Computed values

crystal; space group; case; lab value; method; remark; result
Sc3SbSe2; C2/c; -; -; r2SCAN+rVV10; -; bulk modulus B0 82 GPa
ScTi₃N₄; Cmmm; -; -; r2SCAN; -; calculated band-gap energy 0.0 eV
Cu₂CdSiSe₃S; Cm; -; -; HSE06; -; HSE06 BTE lattice thermal conductivity κL in the best-conducting direction at 300 K 3.44 W/(m·K)
Sc₃InS₆; I4₁/amd; -; -; HSE06; -; calculated band-gap energy 1.8 eV
Sc₄GeTe₃; R-3m; spin-orbit: if heavy; -; the Boltzmann equation for a metal (r2SCAN, scaled by Ziman's formula, with PBEsol's spin-orbit correction); -; ρph(77 K) from Ziman's resistivity formula 10.16 μΩ-cm
Ge₄SiSe₆; Cc; -; -; r2SCAN+rVV10; -; net magnetization 0.0 Bohr magnetons per atom
Zr₅AlSn₂; I4/mcm; -; -; r2SCAN, for the best-conducting or the mean polarisation; above a zero of ε1 at 1.76 eV that is too damped to count; Epl of the lowest plasmon mode (best-conducting or average polarization) 16.38 eV
PbDy₂S₄; Pnma; -; -; HSE06; -; ΔHf -1.8 eV atom⁻¹
G-phase MnAl₁₂; -; -; -; r2SCAN; -; "theoretical density 3.03 g/cc; ΔE vs. competing phases 3 meV atom⁻¹; atomization energy per atom 3.63 eV atom⁻¹; electronic density of states at the Fermi level N(EF) 0.29 per eV per atom"
Sr2HoSbO6; P21/c; -; -; r2SCAN; 4f levels left out; calculated band-gap energy 4.7 eV
HoMnAl; Imma; -; -; r2SCAN; -; bulk modulus B0 72 GPa
Ce5Nb2O12; C2/m; -; -; r2SCAN; the magnetic order is undecided; "largest local moment 0.79 μB; net magnetization 0.17 T; min(E_non-FM) − EFM 1 meV per magnetic atom"
BaGa2SiSe6; P1; -; -; strained cells' stresses (r2SCAN+rVV10); -; longitudinal elastic stiffness given to AMSET 58 GPa
HoZnIn₅(1 1 2) surface; P4/mmm; -; -; r2SCAN+rVV10; -; E_vac − EF 4.1 eV
YCuTe₂; P3m1; -; -; r2SCAN+rVV10; -; bulk modulus B0 57 GPa
Mg₂ZnS₃; Cc; -; -; Boltzmann equation in r2SCAN; -; "highest-to-lowest directional ratio of lattice thermal conductivity κl at 300 K obtained by solving the BTE with r2SCAN force constants 1.20; lattice thermal conductivity along the least conductive direction at 300 K (r2SCAN) 11.6 W/(m·K); average phonon linewidth-to-frequency ratio at 300 K from the Boltzmann transport equation with r2SCAN 0.87 %; average κL at 300 K (BTE, r2SCAN) 12.82 W/(m·K)"
Ca₄GeO₆; R-3c; -; -; r2SCAN; -; "theoretical density 4.02 g/cc; ΔE vs. competing phases 84 meV atom⁻¹; atomization energy per atom 5.52 eV atom⁻¹"
MgCd2Te3; Cc; -; -; r2SCAN+rVV10; -; bulk modulus B0 41 GPa
ZnSb₂F₈; C2/m; -; -; r2SCAN+rVV10; -; "theoretical density 4.93 g/cc; ΔE vs. competing phases 24 meV atom⁻¹; atomization energy per atom 3.82 eV atom⁻¹"
Hf₃PtN; Cmcm; -; -; r2SCAN; -; ΔHf -1.4 eV atom⁻¹
B2 YCd; Pm-3m; -; -; linear response in r2SCAN; -; total EPC strength 0.36
In₂Ti₂O₇; C2/m; -; -; Boltzmann equation in r2SCAN; -; "Wigner coherence term as a fraction of the total lattice thermal conductivity at 300 K (r2SCAN, Boltzmann transport) 6.46 %; highest-to-lowest directional ratio of lattice thermal conductivity κl at 300 K obtained by solving the BTE with r2SCAN force constants 1.11; smallest eigenvalue of the κL tensor at 300 K (r2SCAN-BTE) 5.87 W/(m·K); average phonon linewidth-to-frequency ratio at 300 K from the Boltzmann transport equation with r2SCAN 3.18 %; r²SCAN-calculated mean κph at 300 K 6.17 W/(m·K)"
Mg₂B; P-3m1; -; -; r2SCAN; -; "theoretical density 2.09 g/cc; ΔE vs. competing phases 21 meV atom⁻¹; atomization energy per atom 3.27 eV atom⁻¹; electronic density of states at the Fermi level N(EF) 0.26 per eV per atom"
Gd₂MoO₆; C2/c; -; -; Boltzmann equation in the hybrid HSE06; without scattering by spins; "κL,max/κL,min at 300 K (HSE06, BTE) 1.34; κL along the lowest-κL direction (HSE06, 300 K) 1.99 W/(m·K); orientationally averaged κph at T = 300 K from the BTE with HSE06 force constants 2.24 W/(m·K)"
CaZrSi₂O₇(1 3 2) surface; C2; -; -; r2SCAN+rVV10; -; surface energy 1.6 J/m²
GaAl3P4; P-43m; -; -; r2SCAN; -; V/N 20 Å^3/atom
CsCl-type YAu; -; -; volume = 22.54 Å³/atom (diffraction); r2SCAN; -; V/N 23 Å^3/atom
Sc₂VO₄; C2/m; -; -; r2SCAN+U; -; "theoretical density 4.13 g/cc; ΔE vs. competing phases 54 meV atom⁻¹"
CaPdIn₄(1 5 0) surface; Cmcm; -; -; r2SCAN+rVV10; -; E_vac − EF 4.0 eV
Cu2MgSnTe4; I-42m; -; -; r2SCAN+rVV10; -; V/N 30 Å^3/atom
α-MoGe₂; -; -; volume = 15.65 Å³/atom (diffraction); vdW-DF-cx; -; V/N 16 Å^3/atom
Cr₂VTe₄; C2/m; -; -; r2SCAN; -; ΔHf -0.5 eV atom⁻¹